Calculated properties

With DFT-LDA, we obtain for PdCo2RuGe2 (#187) a mean density of states in a window of roughly ±0.2 eV centred on EF of 0.997 states/eV per atom, a maximum local spin moment of 0.000 Bohr magnetons and a spin polarization near the Fermi level of -38.63 %.
Calculations on a 2D sheet of PbSnSe3 with rev-vdW-DF2 yield a mean density of states in a window of roughly ±0.2 eV centred on EF of 0.370 states/eV per atom.
With GGA-PBEsol, we obtain for Ti2PdZn (P4/mmm) (-3% biaxial strain in the (001) plane) a mean density of states in a window of roughly ±0.2 eV centred on EF of 1.085 states/eV per atom, a mean Fermi velocity ⟨vF⟩ of 2.382 10⁵ m/s, a strain energy Es of 8.695 meV per atom and a mean in-plane stress (negative in compression) of -2.727 GPa.
Calculations on TlGaBi2 (#123) (+1.6% uniaxial strain along [100], other dimensions held) with LAK yield a mean density of states in a window of roughly ±0.2 eV centred on EF of 0.493 states/eV per atom, a strain energy Es of 1.152 meV per atom and an applied uniaxial stress (σ > 0 for tension) of 0.735 GPa.
With DFT-LDA, we obtain for Zn5S4Se (#71) (remark: doubtful) a mean density of states in a window of roughly ±0.2 eV centred on EF of 0.181 states/eV per atom.
With SCAN, we obtain for Ti2Ru3RhAl2 (#123) a mean density of states in a window of roughly ±0.2 eV centred on EF of 0.297 states/eV per atom.
With PW91, we obtain for Pd2CuBi (#187) (on the lattice of Pd2CuSn) a mean density of states in a window of roughly ±0.2 eV centred on EF of 0.475 states/eV per atom and a mean Fermi velocity ⟨vF⟩ of 6.272 10⁵ m/s.
Calculations on delta-WN (P-6m2) (-0.5% biaxial strain in the (11-20) plane) with GGA-PBE yield a mean density of states in a window of roughly ±0.2 eV centred on EF of 0.492 states/eV per atom, a mean Fermi velocity ⟨vF⟩ of 7.245 10⁵ m/s, a strain energy Es of 1.321 meV per atom and a mean in-plane stress (negative in compression) of -4.147 GPa.
Calculations on body-centered tetragonal indium metal with GGA-PBEsol yield a mean density of states in a window of roughly ±0.2 eV centred on EF of 0.436 states/eV per atom and a mean Fermi velocity ⟨vF⟩ of 15.28 10⁵ m/s.
With GGA-PBE, we obtain for Mo2Ru5Co (#38) (-1% biaxial strain in the (010) plane) a mean density of states in a window of roughly ±0.2 eV centred on EF of 0.875 states/eV per atom, a strain energy Es of 5.238 meV per atom and a mean in-plane stress (negative in compression) of -5.824 GPa.
With GGA-PBEsol, we obtain for Gd2SeP (#166) (remark: doubtful) a mean density of states in a window of roughly ±0.2 eV centred on EF of 0.521 states/eV per atom.
With GGA-PBE, we obtain for α′-Ag3In (+1.5% biaxial strain in the (110) plane) a mean density of states in a window of roughly ±0.2 eV centred on EF of 0.290 states/eV per atom and a mean Fermi velocity ⟨vF⟩ of 12.28 10⁵ m/s.
With GGA-PBE, we obtain for Sr2HfNbO6 (#87) (-0.75% biaxial strain in the (100) plane) a mean density of states in a window of roughly ±0.2 eV centred on EF of 0.245 states/eV per atom.
With GGA-PBE, we obtain for face-centered cubic titanium a mean density of states in a window of roughly ±0.2 eV centred on EF of 1.721 states/eV per atom, a mean Fermi velocity ⟨vF⟩ of 3.361 10⁵ m/s, a shear modulus (VRH average) of 31.88 GPa, an E_VRH of 87.05 GPa, a second-order elastic constant C11 of 125.7 GPa and a second-order elastic constant C12 of 98.63 GPa. In the lab, Ti (P63/mmc) shows a Young's modulus of 132.4 GPa (polycrystal, nanoindentation). In the lab, Ti (phase not stated) shows a shear modulus of 44 GPa (298 K, from measured Young's modulus and Poisson's ratio, impulse excitation).
With SCAN, we obtain for NiP2 (Pnnm) a mean density of states in a window of roughly ±0.2 eV centred on EF of 0.204 states/eV per atom.
Calculations on α-calcium metal (at 8 GPa) with vdW-DF-cx (remark: doubtful) yield a mean density of states in a window of roughly ±0.2 eV centred on EF of 0.720 states/eV per atom.